PBEsol run on ZnHfO3 (R-3) (remark: without LO-TO splitting) finished: maximum zone-center phonon frequency (no LO-TO splitting) = 662 1/cm
SevenNet-l3i5+D3(BJ) (machine-learned potential) run on dry ice (CO2) (remark: without LO-TO splitting) finished: maximum zone-center phonon frequency (no LO-TO splitting) = 2353 1/cm; vs lab value: CO2 (alpha-CO2 (cubic), Pa-3): highest zone-centre phonon 2344 cm⁻¹ (film, 65 K, infrared transmission spectroscopy)
PET-MAD-S 1.6 (machine-learned potential) run on KNa2VO4 (I-42m, tetragonal) (remark: without LO-TO splitting) finished: maximum zone-center phonon frequency (no LO-TO splitting) = 820 1/cm
rVV10 run on USn (Pm-3m, cubic) (remark: without LO-TO splitting) finished: maximum zone-center phonon frequency (no LO-TO splitting) = 122 1/cm
PET-OMat-S (machine-learned potential) run on Ru2NiCuAl6 (Amm2, orthorhombic) (remark: without LO-TO splitting) finished: maximum zone-center phonon frequency (no LO-TO splitting) = 372 1/cm
PET-OMat-S (machine-learned potential) run on CaLiP (P6_3/mmc, hexagonal) (remark: without LO-TO splitting) finished: maximum zone-center phonon frequency (no LO-TO splitting) = 454 1/cm
PET-MAD-S 1.6 (machine-learned potential) run on Ca3In4Al2 (C2/m, monoclinic) (remark: without LO-TO splitting) finished: maximum zone-center phonon frequency (no LO-TO splitting) = 261 1/cm
r2SCAN+D3(BJ) run on C50H48N6Se2 (P-1, triclinic) (remark: without LO-TO splitting) finished: maximum zone-center phonon frequency (no LO-TO splitting) = 3253 1/cm
MEAM (force field) run on Fe3Co (Immm) (remark: without LO-TO splitting) finished: maximum zone-center phonon frequency (no LO-TO splitting) = 306 1/cm
Stillinger-Weber (force field) run on Cd2Zn3Se3Te2 (R3m) (remark: without LO-TO splitting) finished: maximum zone-center phonon frequency (no LO-TO splitting) = 310 1/cm
PET-OMat-S (machine-learned potential) run on EuAgGa3 (I4mm, tetragonal) (remark: not the ground state; without LO-TO splitting) finished: maximum zone-center phonon frequency (no LO-TO splitting) = 194 1/cm
MACE-MPA-0 (machine-learned potential) run on Nb3PbO6 (P6_322, hexagonal) (remark: without LO-TO splitting) finished: maximum zone-center phonon frequency (no LO-TO splitting) = 570 1/cm
PBEsol run on Rb3Cl2Br (P-3m1, trigonal), on the lattice of K3Cl2Br (remark: without LO-TO splitting) finished: maximum zone-center phonon frequency (no LO-TO splitting) = 175 1/cm
PET-OMat-S (machine-learned potential) run on Co5CuAl4 (P4/mmm, tetragonal) (remark: without LO-TO splitting) finished: maximum zone-center phonon frequency (no LO-TO splitting) = 396 1/cm
GFN1-xTB (tight binding) run on Pb4CdSe2Te3 (I4mm, tetragonal) (remark: without LO-TO splitting) finished: maximum zone-center phonon frequency (no LO-TO splitting) = 163 1/cm
EAM (force field) run on Cu4Ag2Al9 (P-1, triclinic) (remark: without LO-TO splitting) finished: maximum zone-center phonon frequency (no LO-TO splitting) = 289 1/cm
r²SCAN run on Na2NbVS4 (P-6m2, hexagonal) (remark: without LO-TO splitting) finished: maximum zone-center phonon frequency (no LO-TO splitting) = 429 1/cm
HSE06 run on HfNb2N (P4/nmm, tetragonal) (remark: without LO-TO splitting) finished: maximum zone-center phonon frequency (no LO-TO splitting) = 545 1/cm
MACE-MPA-0 (machine-learned potential) run on LiHf3O6 (Cm, monoclinic) (remark: without LO-TO splitting) finished: maximum zone-center phonon frequency (no LO-TO splitting) = 513 1/cm
PBEsol run on RbCuSi2 (P42/mmc) (remark: doubtful: it relaxed to a cell whose proportions differ from the given one's by over 8%; without LO-TO splitting) finished: maximum zone-center phonon frequency (no LO-TO splitting) = 696 1/cm
PET-MAD-S 1.6 (machine-learned potential) run on Mg3HgZnSe5 (R3m, rhombohedral) (remark: without LO-TO splitting) finished: maximum zone-center phonon frequency (no LO-TO splitting) = 326 1/cm
PET-MAD-S 1.6 (machine-learned potential) run on Ag2CuSbS4 (I-42m) (remark: without LO-TO splitting) finished: maximum zone-center phonon frequency (no LO-TO splitting) = 322 1/cm
HSE06+D3(BJ) run on C3H9In (P4_2/n, tetragonal), at 4.5 GPa (remark: without LO-TO splitting) finished: maximum zone-center phonon frequency (no LO-TO splitting) = 3248 1/cm
MACE-MPA-0 (machine-learned potential) run on FeInO4 (P21/c) (remark: without LO-TO splitting) finished: maximum zone-center phonon frequency (no LO-TO splitting) = 527 1/cm